Simulation summary

RbK₃S₂ (P4mm) | G0W0 from r2SCAN | least direct gap by G0W0 from r2SCAN 4.12 eV | excess of the least direct gap over the band gap by G0W0 from r2SCAN 0.00 eV
Hf2MnCu (P4/mmm) | r²SCAN | net magnetic moment 0.48 μB/atom
BiCuOTe (P4/nmm) | HSE06 | theoretical band gap 0.49 eV; vs experiment: band gap 0.4 eV (optical measurement)
molybdic anhydride (P4/nmm) | r²SCAN | electronic permittivity by r2SCAN 7.15; vs experiment: MoO3 (Pnma): electronic permittivity 5.7
Li5BO4 (I41md) | r2SCAN+rVV10 | net magnetic moment 0.00 μB/atom
CuFeF₆ (R-3) | r2SCANh | theoretical band gap 2.52 eV
H₃₀Si₁₄C₆O₂₅ (P321) | r2SCAN+rVV10 | formation energy -1.61 eV/atom
Na₂H₂S₃O₁₀F₂ (P1) | r²SCAN | electronic permittivity by r2SCAN 2.03
YUB₈ (Cmmm) | r²SCAN | largest atomic moment 1.90 μB | magnetisation 0.00 T | size of the spin polarisation at Fermi level 0.0 % | lead of parallel spins over the best other order -95 meV per magnetic atom
KCr3O8 (P-3m1) | r2SCAN+U | net magnetic moment 0.00 μB/atom
scheelite-type hafnium germanate | r²SCAN | shear modulus 104 GPa | Young's modulus 272 GPa
CoRhF₆ (R-3) | r²SCAN | density 4.86 g/cm³ | energy above competing phases -8 meV/atom | cohesive energy 3.92 eV/atom